Computed values

1. PbCdSe2 (R-3m, #166): DFT-PBEsol (remark: doubtful: the gap is so narrow that the bands may be inverted) hole mass (harmonic mean over directions) 0.388 m_e
2. LaRh2InSb (I4mm, #107): MACE-MPA-0 (machine-learned potential) (remark: without LO-TO splitting) highest zone-center phonon frequency 192 cm-1
3. NbMoSe3S (P3m1, #156), under biaxial strain of +1.5% in the (0001) plane: rev-vdW-DF2 volume 21 Å³/atom
4. NaTlO (P63mc, #186), under biaxial strain of +1% in the (0001) plane: PET-OMat-S (machine-learned potential) (remark: without LO-TO splitting) highest zone-center phonon frequency 389 cm-1
5. trigonal tellurium, -0.8% uniaxial deformation along [11-20]: PBEsol+D3 volume 31 Å³/atom; vs experiment: unstrained Te (P3221): volume 33.77 Å³/atom (diffraction)
6. neodymium oxide chloride (P4/nmm, #129): DFT (r2SCAN) largest spin moment on one atom 2.666 μB
7. In3Ga5Sb8 (P3m1, #156): PET-MAD-S 1.6 (machine-learned potential) bulk modulus 45 GPa
8. cadmium dibromide, atomically thin sheet: PBE+D3(BJ) electron affinity 3.7 eV
9. MgCdZn2O4 (R3m, #160): DFT-PBE mean electron effective mass 0.16 m_e
10. NbMoO5 (I4mm): DFT-PBEsol volume 18 Å³/atom
11. In4P2AsSb (Pm, #6): DFT (r2SCAN) volume 29 Å³/atom
12. CsCl-type MgAg: DFT-PBEsol volume 18 Å³/atom; vs experiment: volume 18.16 Å³/atom (diffraction)
13. RuCu9Al2 (P-3m1, #164), external pressure of 2.5 GPa: DFT-PBEsol lattice constant a 4.062 Å, lattice constant c 9.940 Å, density 8.497 g/cm³, mean distance to the nearest neighbour 2.458 Å
14. Co3Pd2Ge2Si3 (Cmmm, #65): PET-OMat-S (machine-learned potential) volume 14 Å³/atom
15. Cr2MnB2 (P4/mbm, #127): DFT-PBEsol (remark: not the ground state) formation energy -0.5 eV/atom
16. L12 NbIr3: DFT-PBEsol density of states within about 0.2 eV of the Fermi level 0.389 states/eV per atom, mean Fermi velocity 6.127 10⁵ m/s, shear modulus (Hill average) 221.8 GPa, Young's modulus (Hill average) 548.2 GPa, elastic constant C11 566.6 GPa, elastic constant C12 235.6 GPa